{"formula": "MnPt₂", "sg": "Immm", "xc": "r²SCAN+SOC", "remark": "not the ground state", "net moment [μB per atom]": 1.40}
{"formula": "Cu₂MgSiSeSTe₂", "sg": "Cm", "xc": "r²SCAN", "volume [Å³ per atom]": 23.7}
{"formula": "trigonal silver dicyanamide", "case": "+2.25% shear deformation between [0001] and [112̄0]", "xc": "r²SCAN", "energy relative to the unstrained cell [meV/atom]": 0.064, "shear stress [GPa]": 0.057}
{"formula": "Ga₃AlN₂As₂", "sg": "Cm", "xc": "PET-OMAD-S (machine-learned potential)", "volume [Å³ per atom]": 16.2}
{"formula": "Cs₂Sn₂Cl₅I", "sg": "Amm2", "case": "+1% isotropic strain within the (001) plane", "xc": "PBEsol", "volume [Å³ per atom]": 36.3}
{"formula": "Li2GeSiS4", "sg": "Fmm2", "xc": "SOGGA", "remark": "doubtful: it includes the strain energy of another functional's geometry", "energy of formation [eV per atom]": -0.81}
{"formula": "Li₂TaNbO₄", "sg": "P3̄m1", "case": "2/2 superlattice", "xc": "PBEsol", "energy of formation [eV per atom]": -2.51}
{"formula": "InB₅P₆", "sg": "R3", "xc": "LDA", "volume [Å³ per atom]": 13.2}
{"formula": "Ba₄Se₂STe", "sg": "Pmmm", "xc": "MACE-MPA-0 (machine-learned potential)", "bulk modulus [GPa]": 38}
{"formula": "MnCo₃", "sg": "Pm3̄m", "xc": "PBEsol+DMFT", "largest lasting moment of a d shell in the paramagnet [μB]": 2.988, "largest instantaneous moment of a d shell [μB]": 3.329}
{"formula": "Cd₅ZnSe₆", "sg": "P3m1", "case": "cell parameters taken from Cd₅ZnS₆", "xc": "r²SCAN", "theoretical smallest direct gap [eV]": 1.336}
{"formula": "NaLi2AcP2", "sg": "P-3m1", "case": "-4.5% biaxial strain in the (0001) plane", "xc": "r²SCAN+D3(BJ)", "remark": "without LO-TO splitting", "top optical phonon [cm⁻¹]": 443}
{"formula": "AsSCl", "sg": "P3m1", "case": "on the lattice of SbSCl", "xc": "LDA", "theoretical smallest direct gap [eV]": 1.321}
{"formula": "CoNiTe4", "sg": "P2/m", "xc": "rVV10", "density of states within about 0.4 eV of the Fermi level [states/eV per atom]": 0.546}
{"formula": "Sn₃S₅Se", "sg": "P31m", "xc": "HLE17", "mean electron mass [electron masses]": 0.53}
{"formula": "Ba2SrRuO6", "sg": "I4/m", "case": "-1% biaxial strain in the (001) plane", "xc": "PET-OMat-S (machine-learned potential)", "remark": "not the ground state", "lowest optical phonon at the zone centre (negative if imaginary) [cm⁻¹]": 52.59}
{"formula": "GdCoSi", "sg": "P4/nmm", "xc": "PBEsol", "remark": "without LO-TO splitting", "top optical phonon [cm⁻¹]": 364}
{"formula": "Hf2TiS3", "sg": "P-62c", "xc": "PET-OMAD-S (machine-learned potential)", "volume [Å³ per atom]": 16.0}
{"formula": "Na₃SrCa₂AsSb₂", "sg": "Amm2", "xc": "HSE06", "density [g/cm³]": 3.600, "mean distance to the nearest neighbour [Å]": 3.073, "lattice constant a [Å]": 4.660, "lattice constant b [Å]": 13.91, "lattice constant c [Å]": 7.901, "mean distance from Sr to its 11 nearest neighbours [Å]": 3.537}
{"formula": "indium", "sg": "Im3̄m", "xc": "HSE06", "theoretical band gap [eV]": 0.00, "observed": "In (I4/mmm): band gap 0 eV (a metal, no gap)"}
{"formula": "Mg2SnGeN4", "sg": "I-4", "xc": "PBEsol", "static permittivity": 9.9}
{"formula": "Al₂NP", "sg": "R3m", "case": "-1.2% isotropic strain within the (0001) plane", "xc": "r²SCAN+rVV10", "energy relative to the unstrained cell [meV/atom]": 3.716, "mean in-plane stress, positive in tension [GPa]": -3.294}
{"formula": "GaAl6BN8", "sg": "P-4m2", "case": "+2% biaxial strain in the (001) plane", "xc": "r²SCAN", "strain normal to the (001) plane [%]": -2.130}
{"formula": "Ba₂CuAgCd₂S₅", "sg": "Cm", "xc": "PBEsol", "volume [Å³ per atom]": 22.6}
{"formula": "NiZnF₄", "sg": "I4̄", "xc": "HSE06", "remark": "doubtful: it includes the strain energy of another functional's geometry", "energy of formation [eV per atom]": -2.08}
{"formula": "Rb₂GaScO₄", "sg": "P2/m", "case": "cell parameters taken from K₂GaScO₄", "xc": "r²SCAN", "mean distance to the nearest neighbour [Å]": 2.217, "mean distance from the Rb site to its 6 nearest neighbours [Å]": 2.702}
{"formula": "La₅AgS₈", "sg": "F4̄3m", "xc": "optB86b-vdW", "theoretical band gap [eV]": 2.18}
{"formula": "ZrHfS₃Se", "sg": "P3m1", "xc": "r²SCAN+rVV10", "remark": "without LO-TO splitting", "top optical phonon [cm⁻¹]": 342}
{"formula": "CaNiC₂", "sg": "Amm2", "xc": "PBEsol", "remark": "without LO-TO splitting", "top optical phonon [cm⁻¹]": 1511}
{"formula": "Sr₂InO₃F", "sg": "P4/nmm", "xc": "r²SCAN+rVV10", "remark": "doubtful: it includes the strain energy of another functional's geometry", "energy of formation [eV per atom]": -2.89}
{"formula": "SrY₂Ag₂Au", "sg": "I4mm", "xc": "MACE-MPA-0 (machine-learned potential)", "elastic constant C44 [GPa]": 24.01, "highest zone-centre vibration of the computed cell [cm⁻¹]": 130.2, "Poisson's ratio (Hill average)": 0.285, "longitudinal speed of sound in a polycrystal [km/s]": 3.343, "transverse speed of sound in a polycrystal [km/s]": 1.833, "elastic Debye temperature [K]": 206.0}
{"formula": "LiNbSeO₆", "sg": "R3", "case": "cell parameters taken from LiNbTeO₆", "xc": "HSE06", "theoretical smallest direct gap [eV]": 2.973}